{"formula": "ordered Rb0.5Li0.5Br", "sg": "Immm", "case": "+0.75% uniaxial strain along [100]", "xc": "GGA-PBEsol", "remark": "without LO-TO splitting", "highest Γ-point phonon frequency [cm^-1]": 370}
{"formula": "HfZr2S4Se2", "sg": "P-3m1", "xc": "rVV10", "stiffness matrix element C13 [GPa]": 11.42, "stiffness matrix element C33 [GPa]": 42.92, "stiffness matrix element C44 [GPa]": 10.27, "ν_VRH": 0.240}
{"formula": "Bi2SeO6", "sg": "Ccce", "xc": "MACE-MPA-0 (machine-learned potential)", "formation energy [eV atom⁻¹]": -1.20}
{"formula": "V4PdSi5", "sg": "P4/mmm", "xc": "PET-MAD-S 1.6 (machine-learned potential)", "mean atomic volume [Å³ per atom]": 13.0}
{"formula": "ordered PbSe0.8Te0.2", "sg": "R-3m", "xc": "HSE", "computed band gap [eV]": 0.85}
{"formula": "MgGeO3 (magnesium metagermanate)", "sg": "R32", "case": "on the lattice of MgSiO3", "xc": "GW (G0W0@r2SCAN)", "computed direct gap Eg,dir [eV]": 7.152, "measured": "unstrained MgGeO3 (Pbca): optical gap = 5.68 eV (polycrystal, 295 K, diffuse reflectance)"}
{"formula": "ZnWF6", "sg": "R-3", "xc": "r²SCAN", "electronic DOS in a window of about ±0.2 eV centered on the Fermi energy [states/eV per atom]": 1.746}
{"formula": "TaCu3", "sg": "Pm-3m", "case": "on the lattice of TaCo3", "xc": "EAM (force field)", "remark": "without LO-TO splitting", "highest Γ-point phonon frequency [cm^-1]": 280}
{"formula": "wurtsalt ZnZrN2", "sg": "P3m1", "case": "at 5 GPa", "xc": "CAM-B3LYP", "computed direct gap Eg,dir [eV]": 6.974}
{"formula": "Sc3Ir3Rh3Al2Ga", "sg": "Imm2", "xc": "GGA-PBEsol", "electronic DOS in a window of about ±0.4 eV centered on the Fermi energy [states/eV per atom]": 0.229, "GH [GPa]": 100.0, "aggregate Young's modulus Y (VRH) [GPa]": 256.7, "frequency of the highest optical mode at Γ in the computed cell [cm^-1]": 348.2, "ΔE_mix vs. F-43m ScIrRhGa and F-43m ScIrRhAl [meV atom⁻¹]": -0.925, "ν_VRH": 0.283}
{"formula": "SrMg2S3", "sg": "P-3m1", "xc": "GGA-PBEsol", "K0 [GPa]": 68}
{"formula": "MgZr2Ti", "sg": "P4/mmm", "xc": "r²SCAN", "ab-plane electron-phonon resistivity at 300 K [μΩ·cm]": 41.39, "phonon-limited electrical resistivity ρc at 300 K [μΩ·cm]": 67.67, "λep": 0.621, "electron MFP at 300 K [nm]": 3.934}
{"formula": "Li2GeSSe2", "sg": "Imm2", "xc": "PET-OMat-S (machine-learned potential)", "formation energy [eV atom⁻¹]": -0.79}
{"formula": "Cs2Se", "sg": "Fm-3m", "xc": "WC", "computed direct gap Eg,dir [eV]": 2.450}
{"formula": "Li2TlAsI6", "sg": "R-3", "case": "+1% uniaxial strain along [0001]", "xc": "r²SCAN", "length of lattice vector a [Å]": 7.353, "unit-cell edge length c [Å]": 24.54, "ρ_calc [g cm⁻³]": 4.573, "mean nearest-neighbour distance [Å]": 2.963, "minimum distance from As to its nearest neighbors [Å]": 2.885, "maximum first-shell As–neighbour separation r_max [Å]": 2.885}
{"formula": "Cs2NaTa3O9", "sg": "P-3m1", "xc": "mBJ", "computed band gap [eV]": 3.21}
{"formula": "NbFe2In", "sg": "Fm-3m", "case": "+1% biaxial strain in the (110) plane", "xc": "revTPSS", "mean atomic volume [Å³ per atom]": 14.1}
{"formula": "Y4OS3", "sg": "Cmmm", "xc": "LDA", "formation energy [eV atom⁻¹]": -2.44}
{"formula": "LaSeO3Cl", "sg": "P21/m", "xc": "HSE", "mean atomic volume [Å³ per atom]": 23.6}
{"formula": "Zr3TiN4O2", "sg": "Amm2", "xc": "LDA", "ΔE_mix vs. I4/mmm Zr2N2O and I4/mmm Ti2N2O [meV atom⁻¹]": 24.05}
{"formula": "YScIn2N4", "sg": "I-4m2", "case": "+4.5% biaxial strain in the (001) plane", "xc": "MS0", "ΔE vs. the undeformed cell [meV atom⁻¹]": 35.90, "mean in-plane normal stress in the tension-positive convention [GPa]": 9.612}
{"formula": "ordered Cd0.25Zn0.75Te", "sg": "R3m", "xc": "r²SCAN", "lowest q = 0 optical phonon frequency ν_opt (minus sign if imaginary) [cm^-1]": 28.70, "ε∞ (isotropic average)": 7.826, "polarization-averaged long-wavelength refractive index": 2.797}
{"formula": "Sn2PbSi5", "sg": "P-42m", "case": "-0.75% uniaxial strain along [001]", "xc": "GFN1-xTB (tight binding)", "ΔE vs. the undeformed cell [meV atom⁻¹]": 0.229, "stress along the uniaxial loading direction (positive for tension) [GPa]": -0.349}
{"formula": "CaPdAuZn", "sg": "R3m", "case": "on the lattice of CaPdCuZn", "xc": "r²SCAN", "resistivity ρ at 300 K [μΩ·cm]": 12.1}
{"formula": "TaMo", "sg": "Cmmm", "xc": "SCAN+rVV10", "mean atomic volume [Å³ per atom]": 16.4}
{"formula": "Au3SF2", "sg": "Immm", "xc": "r2SCAN+D3(BJ)-ATM", "formation energy [eV atom⁻¹]": -0.44}
{"formula": "La2Au", "sg": "Immm", "xc": "r2SCAN+SOC", "computed band gap [eV]": 0.00}
{"formula": "Ni5Al3", "sg": "Cmmm", "case": "+3% biaxial strain in the (010) plane, other dimensions held", "xc": "CHGNet 0.3.0 (machine-learned potential)", "remark": "doubtful: it relaxed to a cell whose proportions differ from the given one's by over 8%", "lowest q = 0 optical phonon frequency ν_opt (minus sign if imaginary) [cm^-1]": 37.00}
{"formula": "Ca2PtP", "sg": "Amm2", "xc": "SCAN", "electronic DOS in a window of about ±0.2 eV centered on the Fermi energy [states/eV per atom]": 0.563, "average vF [10⁵ m/s]": 3.096}
{"formula": "BeZn4S5", "sg": "I-4m2", "xc": "GGA-PBEsol", "lowest q = 0 optical phonon frequency ν_opt (minus sign if imaginary) [cm^-1]": 71.18, "ε∞ (isotropic average)": 5.952, "polarization-averaged long-wavelength refractive index": 2.440, "optical anisotropy Δn (ne − no)": 0.013}
{"formula": "RuPt", "sg": "P4/mmm", "xc": "PET-OMAD-S (machine-learned potential)", "remark": "without LO-TO splitting", "highest Γ-point phonon frequency [cm^-1]": 206}
{"formula": "CaNi2P2", "sg": "I4/mmm", "xc": "HSEsol", "electronic DOS in a window of about ±0.4 eV centered on the Fermi energy [states/eV per atom]": 0.310}